WRh<sub>4</sub> [I4/mmm] | DFT-LDA | cell volume per atom: 13.7 Å³ per atom
InBi [P4/nmm] | PBEsol+D3(BJ) (remark: doubtful: it relaxed to a cell whose proportions differ from the given one's by over 8%) | cell volume per atom: 27.6 Å³ per atom; vs expt.: volume = 29.88 Å³/atom (diffraction)
ZrS2 [Fd-3m] | HSE | cell volume per atom: 23.8 Å³ per atom
WVSi<sub>2</sub> [P4mm] | LAK | cell volume per atom: 13.6 Å³ per atom
ScSbSe3 [P21/m] | GGA-PBEsol | cell volume per atom: 26.5 Å³ per atom
MgZn<sub>2</sub>S<sub>2</sub>Te [Imm2], -1.6% uniaxial strain along [100] | GGA-PBEsol | cell volume per atom: 23.0 Å³ per atom
Ti<sub>2</sub>ZnGa [P4/mmm] | PET-MAD-S 1.6 (machine-learned potential) | cell volume per atom: 15.3 Å³ per atom
Ba<sub>2</sub>RhPd [R3m], +0.75% uniaxial strain along [1-100] | HISS+SOC | cell volume per atom: 38.4 Å³ per atom
MgCuAl [Imma], at 15 GPa | vdW-DF2 | cell volume per atom: 14.3 Å³ per atom
W [P6/mmm] | HSE | cell volume per atom: 16.2 Å³ per atom; vs expt.: W (Im-3m): volume = 15.85 Å³/atom (diffraction)
PbSn2ZnS4 [Cm] | PET-MAD-S 1.6 (machine-learned potential) | cell volume per atom: 25.7 Å³ per atom
Ac<sub>2</sub>NOCl [I-4m2] | r²SCAN | cell volume per atom: 24.2 Å³ per atom
ordered Ba<sub>0.75</sub>Ca<sub>0.25</sub>Se [P4/mmm], -4.5% uniaxial strain along [110] | r²SCAN | cell volume per atom: 33.3 Å³ per atom
MnP-type PtGe [Pnma] | GGA-PBEsol | cell volume per atom: 16.2 Å³ per atom; vs expt.: volume = 16.08 Å³/atom (diffraction)
ZnYAl4 [Immm] | GGA-PBEsol | cell volume per atom: 18.4 Å³ per atom
AlGeSb [R-3m] | HSE | cell volume per atom: 27.6 Å³ per atom
BaAgZn<sub>2</sub>Ga [Imm2] | GGA-PBEsol | cell volume per atom: 21.8 Å³ per atom
VNi<sub>2</sub>Al<sub>3</sub> [P4/mmm] | r²SCAN | cell volume per atom: 12.5 Å³ per atom
Hf2ZrSSe5 [Cm] | HSE06+D3 | cell volume per atom: 25.2 Å³ per atom
L12 MnPt3 [Pm-3m], +2% biaxial strain in the (111) plane | OFR2 | cell volume per atom: 15.0 Å³ per atom; vs expt.: unstrained MnPt3 (Pm-3m): volume = 14.80 Å³/atom (diffraction)
BaAl [Pm-3m] | MS-PBEl | cell volume per atom: 36.3 Å³ per atom
Ir<sub>3</sub>RhIn<sub>4</sub> [Im-3m] | TM | cell volume per atom: 16.5 Å³ per atom
Ge<sub>2</sub>Sn<sub>4</sub>SiC [Amm2], +1.6% uniaxial strain along [100] | HSE | cell volume per atom: 25.1 Å³ per atom
MnNi [Pmmn] | r²SCAN | cell volume per atom: 10.3 Å³ per atom; vs expt.: MnNi (P4/mmm): volume = 11.89 Å³/atom (diffraction)